Computed values

Task: estimate the PBE result for CHfN₂Ti₂ [I4/mmm].
Answer: enthalpy of formation -1.4 eV/atom

Q: What does PBE give for AuCuNa₆O₄ [Cmmm]?
A: The enthalpy of formation is -1.1 eV/atom.

Task: estimate the r²SCAN result for Al₁₄NiPt [Cmmm].
Answer: enthalpy of formation -0.2 eV/atom

Task: estimate the PET-OMAD-S (machine-learned potential) result for Al₁₆Ir₇Ti₆ [Fm-3m].
Answer: enthalpy of formation -0.7 eV/atom

Q: What does LDA give for TaNbC2 [R-3m]?
A: The enthalpy of formation is -0.7 eV/atom.

Task: estimate the SevenNet-l3i5 (machine-learned potential) result for In3Al2P2As3 [Cm].
Answer: enthalpy of formation -0.4 eV/atom

Task: estimate the PBEsol result for CoFeMnNi₅ [P4/mmm].
Answer: enthalpy of formation 0.0 eV/atom

Q: What does r2SCAN+D3(BJ) give for Ga₂SeTe [P-3m1] (remark: doubtful: it includes the strain energy of another functional's geometry)?
A: The enthalpy of formation is -0.5 eV/atom.

Q: What does PBE+D3(BJ) give for Mo₃SeTe₇W [Pm]?
A: The enthalpy of formation is -0.2 eV/atom.

Task: estimate the PBEsol result for GePb₂Si₃ [P-6m2] (remark: doubtful: it includes the strain energy of another functional's geometry).
Answer: enthalpy of formation 0.4 eV/atom

Q: What does PBE+D4 give for hexagonal indium nitride (remark: doubtful: it includes the strain energy of another functional's geometry)?
A: The enthalpy of formation is 0.0 eV/atom.
As measured, it has a formation enthalpy of -17 kJ/mol (298 K, Barin thermochemical tables).

Task: estimate the MACE-MPA-0 (machine-learned potential) result for C11b tungsten disilicide.
Answer: enthalpy of formation -0.4 eV/atom
In experiments on it, the formation enthalpy is -22 kcal/mol (C11 tetragonal).